First-principles data

Compound & Symmetry & System & experiment & Functional & Remark & Calculated electronic band gap [eV] \\
\hline
CdIn$_{2}$Se$_{2}$Te$_{2}$ & C2 & -3% [100] uniaxial strain & - & DFT (LDA) & - & 0.39 \\
ordered WS$_{0.5}$Se$_{1.5}$ & P3m1 & - & - & HSE06@PBE & doubtful: the k-points may have missed a band edge, or a crossing of bands & 1.23 \\
HfSnS4 & P3m1 & - & - & DFT-HSE06 & - & 1.86 \\
SnMoS4 & - & sheet & - & DFT-HSE06 & - & 0.00 \\
AgF$_{4}$Lu & R$\bar{3}$m & - & - & mBJ & - & 4.99 \\
CoCu & Pm$\bar{3}$m & at 10 GPa & - & r²SCAN+rVV10 & - & 0.00 \\
SrPd2Ge2 & I4/mmm & at 8 GPa & SrPd2Ge2 (I4/mmm) at ambient pressure: band gap 0 eV (a metal, no gap) & DFT (LDA) & - & 0.00 \\
AlAs$_{3}$Ga$_{2}$ & P3m1 & - & - & DFT-HSE06 & - & 1.68 \\
HfZr3O8 & C222 & - & - & DFT-r2SCAN & - & 4.58 \\
FeMnNi$_{3}$Pd$_{3}$ & Pmmm & +2.4% [010] uniaxial strain & - & r²SCAN+rVV10 & - & 0.00 \\
Sr2PbO4 & Pbam & - & band gap 1.75 eV (orthorhombic Pbam, powder, 300 K, UV-Vis diffuse reflectance) & DFT-PBEsol & - & 1.47 \\
ordered WS$_{0.75}$Se$_{1.25}$ & Pm & - & - & GFN1-xTB (tight binding) & - & 1.45 \\
FSi$_{2}$Y$_{3}$ & P$\bar{4}$m2 & - & - & DFT-PBEsol & - & 0.00 \\
BiCl$_{6}$Li & R$\bar{3}$ & +1% [0001] uniaxial strain & - & HSE06+D3(BJ) & - & 1.81 \\
magnesite (MgCO3) & R-3c & - & - & PBE0@PBE & - & 7.89 \\
ordered In$_{0.25}$Ga$_{0.75}$Se$_{0.75}$S$_{0.25}$ & P3m1 & (0001) in-plane biaxial strain of -1.2% & - & DFT (LDA) & - & 0.79 \\